formula; space group; case; method; remark; result; expt.
Cu2ZnI3Cl; Cm; -; DFT-LDA; -; energy of formation -0.59 eV/atom; -
Zr2MgIn; I4/mmm; -; r²SCAN+SOC; -; energy of formation -0.24 eV/atom; -
Rb2MnPbS4; I-42m; -; GGA-PBEsol; "not the ground state; doubtful: it relaxed to a cell whose proportions differ from the given one's by over 8%"; net moment 0.00 μB/atom; -
In2S3; C2/m; -; r2SCAN meta-GGA; -; theoretical smallest direct gap 1.395 eV; In2S3 (β, I41/amd): smallest direct gap = 2.03 eV (300 K, optical)
Mg2BiN3; Cmc21; -; r²SCAN+D3(BJ); -; energy of formation -0.26 eV/atom; -
BaAgSi3; I4mm; -; GGA-PBEsol; -; "elastic constant C33 119.2 GPa; elastic constant C44 61.82 GPa; Drude plasma energy (mean over directions) 4.988 eV; Drude plasma energy (in the basal plane) 5.857 eV; Drude plasma energy (along c) 2.453 eV; resistivity times mean free path, ρλ (mean over directions) 19.22 10⁻¹⁶ Ω m²"; -
Cu2Ga2SO3; Cm; on the lattice of Cu2In2SO3; optPBE-vdW; -; theoretical smallest direct gap 0.350 eV; -
AgHf2Ti; P4/mmm; -; GGA-PBEsol; without LO-TO splitting; top optical phonon 239 cm-1; -
InGa3N4; R3m; -; CAM-B3LYP; -; theoretical smallest direct gap 4.756 eV; In0.25Ga0.75N (alloy, wurtzite, P63mc): band gap = 2.71 eV (film, spectroscopic ellipsometry)
SrLu2Se4; Fd-3m; -; GGA-PBEsol; -; "lowest optical phonon at the zone centre (negative if imaginary) 38.91 cm⁻¹; mean electronic relative permittivity 5.874; long-wavelength refractive index (mean over directions) 2.424; birefringence (extraordinary less ordinary index) 0.000"; -
Be4Se3O; P-43m; under uniaxial strain of +2% in the [110] direction, other dimensions fixed; GGA-PBEsol; without LO-TO splitting; top optical phonon 638 cm-1; -
AlGa3Se4; C2; -; SevenNet-0 (machine-learned potential); -; lowest optical phonon at the zone centre (negative if imaginary) -86.74 cm⁻¹; -
NbIrLi; P-62m; lattice fixed to that of NbIrZn; DFT-LDA; doubtful; density of states within about 0.2 eV of the Fermi level 0.830 states/eV per atom; -
HfThCl8; I-4m2; +1% equibiaxial strain in (110); r2SCAN meta-GGA; -; "energy relative to the unstrained cell 0.855 meV/atom; mean in-plane stress, positive in tension 0.531 GPa"; -
ZrTi2W; P4/mmm; -; HISS; -; "density of states within about 0.2 eV of the Fermi level 1.189 states/eV per atom; mean Fermi velocity 3.410 10⁵ m/s"; -
HfZr3CN3; P3m1; -; GGA-PBEsol; -; phonon-limited resistivity at 300 K 19.6 μΩ cm; -
Zn5Sn3Se8; R-3m; -; r2SCAN meta-GGA; -; "density 6.262 g/cm³; mean distance to the nearest neighbour 2.735 Å; lattice constant a 7.888 Å; lattice constant c 19.41 Å; mean distance from the Zn site to its 6 nearest neighbours 2.724 Å"; -
Ga4BAs5; I-4m2; +2% uniaxial strain parallel to [100]; CHGNet 0.3.0 (machine-learned potential); -; "energy relative to the unstrained cell 0.722 meV/atom; uniaxial stress, positive in tension 0.487 GPa"; -
In2Ga2AlN5; R3m; -; PET-OMat-S (machine-learned potential); -; "elastic constant C44 69.38 GPa; Poisson's ratio (Hill average) 0.266; Vickers hardness (empirical estimate) 12.21 GPa; longitudinal speed of sound in a polycrystal 6.575 km/s; transverse speed of sound in a polycrystal 3.715 km/s; elastic Debye temperature 520.4 K"; -
Rb2AlGaSiGe; Cm; -; SCAN; doubtful: it includes the strain energy of another functional's geometry; energy of mixing from Rb2Ga2SiGe and Rb2Al2SiGe in the P-6m2 structure 2.013 meV/atom; -
Mn2FeZn; P4/mmm; -; HSE06 hybrid DFT; doubtful: it relaxed to a cell whose proportions differ from the given one's by over 8%; net moment 2.70 μB/atom; -
LaPtSn; P-6m2; -3.6% biaxial strain in the (11-20) plane; r2SCAN meta-GGA; -; volume 24.2 Å³/atom; unstrained LaPtSn (Pnma): volume = 23.63 Å³/atom (diffraction)
Ti2Ru3In; P4/mmm; -; DFT-LDA; doubtful: it includes the strain energy of another functional's geometry; energy of formation -0.51 eV/atom; -
NbSe2H; R3m; lattice fixed to that of NbS2H; vdW-DF; -; theoretical smallest direct gap 1.913 eV; -